crystal	symmetry	system	lab value	method	remark	result
Mo5RuPtAl	Pmm2	-	-	HSE06 hybrid DFT	-	atomic volume 15 Å³ per atom
VMnIrNi	Pmmm	-	-	WC	doubtful	magnetization M 0.4 μ_B/atom
ordered Ba1.5Sr0.5AuO2Cl	Cm	-	-	r2SCAN meta-GGA	-	softest optical mode frequency at q = 0 (negative if unstable) 41.16 cm-1; average ε_∞ 3.502; zero-frequency electronic refractive index (directional average) 1.871
BaLiBSe3	C2/m	at 6 GPa	-	HSE06 hybrid DFT	-	softest optical mode frequency at q = 0 (negative if unstable) 14.77 cm-1
InGa2BP4	R3m	-	-	DFT (PBEsol)	-	formation energy per atom -0.1 eV per atom
La2Ti4PdRh3	Amm2	-	-	r2SCAN meta-GGA	-	avg. distance from Pd to its 5 NNs 2.619 Å
ordered Y2Si1.5Ge0.5O7	Pm	-	-	DFT (PBEsol)	-	atomic volume 13 Å³ per atom
wurtzite BP	P6_3mc	+0.8% strain applied along the [0001] axis	-	GFN1-xTB (tight binding)	-	E_strained − E_unstrained 0.966 meV atom⁻¹; uniaxial stress (+ tensile, − compressive) 3.203 GPa
RbLi2OCl	P4/mmm	-	-	MACE-MPA-0+D3(BJ) (machine-learned potential)	-	Hill shear modulus 16.92 GPa; Hill-averaged Young's modulus 41.16 GPa; highest Γ-point phonon frequency of the simulation cell 408.2 cm-1; polycrystalline Poisson's ratio ν (Hill average) 0.216
wurtzite GaN	P63mc	+3% biaxial strain in the (11-20) plane	-	DFT (PBEsol)	-	E_strained − E_unstrained 24.07 meV atom⁻¹; average in-plane stress (tensile positive) 11.00 GPa
ordered Sc0.5Al0.5N	R3m	lattice fixed to that of GaAlN2	-	DFT-LDA	-	electron band mass 1.10 m_0
omega-Nb	P6/mmm	-	Nb (Im-3m): volume = 18.56 Å³/atom (diffraction)	DFT (PBEsol)	-	atomic volume 18 Å³ per atom
CaGeIn4O8	R3m	-	-	SevenNet-0 (machine-learned potential)	-	atomic volume 15 Å³ per atom
famatinite Cu3SbS4	-	+1% strain applied along the [100] axis	-	SevenNet-l3i5 (machine-learned potential)	-	E_strained − E_unstrained 0.183 meV atom⁻¹; uniaxial stress (+ tensile, − compressive) 0.306 GPa
Sn2V2CGe3	Pmm2	-	-	PET-OMat-S (machine-learned potential)	without LO-TO splitting	highest Γ-point phonon frequency 610 cm-1
γ-CsPbI3	Pnma	-2.4% uniaxial strain along [100]	unstrained CsPbI3 (Pnma): volume = 44.39 Å³/atom (293 K, diffraction)	CHGNet 0.3.0+D3(BJ) (machine-learned potential)	-	atomic volume 44 Å³ per atom
α-SnS	Pnma	+2% biaxial strain in the (100) plane	unstrained SnS (orthorhombic, Pnma): band gap = 1.1 eV (approximate)	GW (G0W0@HSE06)	doubtful: the result may owe much to the strain of another method's geometry	calculated band gap E_g 1.7 eV
MgS	F-43m	-	-	DD-r2SCANH	-	calculated E_g^dir 5.569 eV
In3Al3P5As	Cm	-	-	DFT (PBEsol)	-	formation energy per atom -0.4 eV per atom
NaBeAs	P-6m2	-	-	DFT (PBEsol)	doubtful: two programs disagree under PBEsol	mean κ_lat (T = 300 K) 8.670 W m⁻¹ K⁻¹; lattice thermal conductivity κ_⊥ (normal to c) at room temperature 11.75 W m⁻¹ K⁻¹; average lattice thermal conductivity of the isotopically pure crystal at room temperature 8.670 W m⁻¹ K⁻¹
NaTlSe2	P-6m2	-	-	DFT (PBEsol)	-	lattice parameter along the a axis 4.670 Å; unit-cell parameter c 5.917 Å; density 5.725 g/cm^3; ⟨d_NN⟩ 2.791 Å
Ti4Mo3Ir	Pmmm	-	-	BEEF-vdW	doubtful: it includes the strain energy of another functional's geometry	formation energy per atom -0.3 eV per atom
Co4AlIn2Ge	Pmmm	+4.5% (001) biaxial strain	-	optB88-vdW	-	mean density of states in a window of roughly ±0.2 eV centred on E_F 0.590 states/eV per atom; spin polarization P close to the Fermi level 24.61 %; maximum spin magnetic moment on a single atom 0.630 μB
ordered Zn0.5Mg0.5Se0.25Te0.75	R3m	+1% strain applied along the [11-20] axis	-	AM05	-	E_strained − E_unstrained 0.679 meV atom⁻¹; uniaxial stress (+ tensile, − compressive) 0.506 GPa